Computed values

TlCdO(PO4) in C2/c by DFT-HSE06 -> calculated least direct gap 3.01 eV, calculated band gap with spin-orbit coupling 2.72 eV, calculated least direct gap with spin-orbit coupling 3.01 eV
MoSi2O6 in C2/c by DFT-HSE06 -> calculated least direct gap 1.84 eV
Cs2AgZn(SCN)5 in Pmn21 by DFT-HSE06 -> calculated least direct gap 4.17 eV, calculated band gap with spin-orbit coupling 4.16 eV
La2CrO2Se2 in P-1 by DFT-HSE06 -> calculated least direct gap 2.14 eV
C10H9F3N2O in P21 by DFT-HSE06 -> calculated least direct gap 3.87 eV, calculated band gap with spin-orbit coupling 3.86 eV
scandium chromium tantalum oxide ScCrTaO6 in P42nm by DFT-HSE06 -> calculated least direct gap 1.72 eV, calculated band gap with spin-orbit coupling 1.72 eV
Bi2ZnCrO6 in P1 by DFT-HSE06 -> calculated least direct gap 2.21 eV, calculated band gap with spin-orbit coupling 1.87 eV
Sr2H3Br in P-3m1 by DFT-HSE06 -> calculated least direct gap 3.06 eV, calculated band gap with spin-orbit coupling 3.03 eV
rubidium promethium neptunium sulfide Rb2Pm2NpS6 in C2/m by DFT-HSE06 (remark: 4f levels left out) -> calculated least direct gap 2.92 eV
Sr2GaNbO6 in I4/m by GW (G0W0 from r²SCAN) -> calculated least direct gap 5.46 eV, quasiparticle weight at valence top 0.76, quasiparticle weight at conduction bottom 0.80, calculated band gap with spin-orbit coupling 5.42 eV, calculated least direct gap with spin-orbit coupling 5.42 eV [measured: band gap = 3.8 eV (powder, diffuse reflectance)]
barium titanium ruthenium oxide Ba2Ti3Ru4O18 in P21/c by DFT-HSE06 -> calculated least direct gap 1.81 eV
potassium cerium actinium selenide K2CeAcSe4 in P2/m by DFT-HSE06 -> calculated least direct gap 3.14 eV
YBSe3 in P21/c by DFT-HSE06 -> calculated least direct gap 2.43 eV, calculated band gap with spin-orbit coupling 2.27 eV
Cs2SnGeBr6 in Fm-3m by DFT-HSE06 -> calculated least direct gap 0.78 eV, calculated band gap with spin-orbit coupling 0.50 eV, calculated least direct gap with spin-orbit coupling 0.50 eV [measured: Cs2SnGeBr6 (alloy, Pm-3m): band gap = 1.9 eV (diffuse reflectance)]
Ce2MnO2Te2 in C2/m by DFT-HSE06 -> calculated least direct gap 2.00 eV
potassium cobalt palladium oxide K2CoPd2O6 in C2/m by DFT-HSE06 -> calculated least direct gap 2.25 eV